DFT results

Al3ScN4 (space group P-43m)
functional: PET-MAD-S 1.6+D3(BJ) (machine-learned potential)
volume: 11 Å³/atom

CrPbO₄ (space group Cmmm), +0.5% biaxial strain in the (001) plane
functional: SevenNet-l3i5 (machine-learned potential)
volume: 12 Å³/atom
measured: unstrained CrPbO4 (P21/c): volume = 14.62 Å³/atom (diffraction)

ZnZrH₆ (space group R3̄m), at 20 GPa
functional: DFT (PBEsol)
volume: 6 Å³/atom

ordered Hf₀.₅Zr₀.₅GeO₄ (space group P2)
functional: DFT (r2SCAN)
volume: 12 Å³/atom